GaIn4As3Bi2 (space group R3m) | PET-MAD-S 1.6 (machine-learned potential) (remark: without LO-TO splitting) | top zone-centre optical mode: 241 1/cm
chalcopyrite ZnGeP2, under biaxial strain of +1% in the (110) plane | HSEsol+SOC (remark: without LO-TO splitting) | top zone-centre optical mode: 403 1/cm; vs observed: unstrained ZnGeP2 (I-42d): highest zone-centre phonon = 399 cm⁻¹ (optical phonon spectroscopy)
BaPt2As (space group I-42d), -3% uniaxial strain along [110] | PBEsol (remark: without LO-TO splitting) | top zone-centre optical mode: 324 1/cm
RbKPdH2 (space group I4mm) | PET-OMAD-S (machine-learned potential) (remark: without LO-TO splitting) | top zone-centre optical mode: 1668 1/cm
In3AlNAs3 (space group Pmm2), at 2 GPa | r2SCAN (remark: without LO-TO splitting) | top zone-centre optical mode: 440 1/cm
Ti3Mo2Pt (space group P4/mmm), external pressure of 6 GPa | PBEsol (remark: without LO-TO splitting) | top zone-centre optical mode: 309 1/cm
InBiO4 (space group P2/c) | r2SCAN (remark: without LO-TO splitting) | top zone-centre optical mode: 666 1/cm
MgNiCuZn (space group F-43m), external pressure of 10 GPa | LDA (remark: without LO-TO splitting) | top zone-centre optical mode: 372 1/cm
MgAs2 (space group I4_122), external pressure of 1 GPa | PBEsol (remark: without LO-TO splitting) | top zone-centre optical mode: 310 1/cm
Fe3GeAl2 (space group P4/mmm) | r2SCAN (remark: doubtful: it relaxed to a cell whose proportions differ from the given one's by over 8%; without LO-TO splitting) | top zone-centre optical mode: 368 1/cm
Rh10SnPb (space group C2/m), under uniaxial strain of -1% in the [100] direction | PBEsol (remark: without LO-TO splitting) | top zone-centre optical mode: 235 1/cm
SnWMoS6 (space group Cm), under uniaxial strain of -1% in the [010] direction | MACE-MPA-0+D3(BJ) (machine-learned potential) (remark: without LO-TO splitting) | top zone-centre optical mode: 409 1/cm
MgYCu2Ga2 (space group P-3m1) | PET-OMat-S (machine-learned potential) (remark: without LO-TO splitting) | top zone-centre optical mode: 243 1/cm
In3BN4 (space group P-43m) | r2SCAN (remark: without LO-TO splitting) | top zone-centre optical mode: 689 1/cm
InGaPSb (space group R3m), +2.4% uniaxial strain along [0001] | PET-OMat-S (machine-learned potential) (remark: without LO-TO splitting) | top zone-centre optical mode: 296 1/cm
Nb2GaAl3 (space group R-3m), in the unit cell of Hf2GaAl3 | PBEsol (remark: without LO-TO splitting) | top zone-centre optical mode: 484 1/cm
antiperovskite Co4N, under uniaxial strain of -1% in the [111] direction | r2SCAN (remark: without LO-TO splitting) | top zone-centre optical mode: 666 1/cm
Ga3PSb2 (space group P3m1), +4.5% shear deformation between [0001] and [11-20] | LDA (remark: without LO-TO splitting) | top zone-centre optical mode: 349 1/cm
SrCaCu2 (space group Fm-3m) | r2SCAN (remark: without LO-TO splitting) | top zone-centre optical mode: 173 1/cm
Ag2TiCrS4 (space group P2/m), in the unit cell of Na2TiCrS4 | PBEsol (remark: without LO-TO splitting) | top zone-centre optical mode: 331 1/cm
B4AlN2As3 (space group R3m) | PET-OMAD-S (machine-learned potential) (remark: without LO-TO splitting) | top zone-centre optical mode: 1056 1/cm
Ca4La2AlInO2 (space group I4/mmm) | r2SCAN (remark: without LO-TO splitting) | top zone-centre optical mode: 323 1/cm
V3Zn6Al2Ga (space group C2/m), external pressure of 2 GPa | r2SCAN (remark: without LO-TO splitting) | top zone-centre optical mode: 364 1/cm
Ba2Zn2AsSbF2 (space group P4mm) | r2SCAN (remark: without LO-TO splitting) | top zone-centre optical mode: 261 1/cm
KGaSe2 (space group C2/c) | PBEsol (remark: without LO-TO splitting) | top zone-centre optical mode: 280 1/cm
MgTaIrZn (space group F-43m) | r2SCAN (remark: without LO-TO splitting) | top zone-centre optical mode: 310 1/cm
GaAlB3N5 (space group R3m) | r2SCAN+D4 (remark: without LO-TO splitting) | top zone-centre optical mode: 1245 1/cm
HgZn4Se2Te3 (space group R3m) | PBEsol (remark: without LO-TO splitting) | top zone-centre optical mode: 215 1/cm
Ta2NbWAg2 (space group Cmmm) | MACE-MPA-0 (machine-learned potential) (remark: without LO-TO splitting) | top zone-centre optical mode: 171 1/cm
Ag2HgSiS4 (space group Pmn2_1) | MACE-MPA-0 (machine-learned potential) (remark: without LO-TO splitting) | top zone-centre optical mode: 463 1/cm
KVTe3 (space group C2221) | PBEsol (remark: without LO-TO splitting) | top zone-centre optical mode: 304 1/cm
Ti2MoRu (space group Fm-3m) | r2SCAN (remark: without LO-TO splitting) | top zone-centre optical mode: 270 1/cm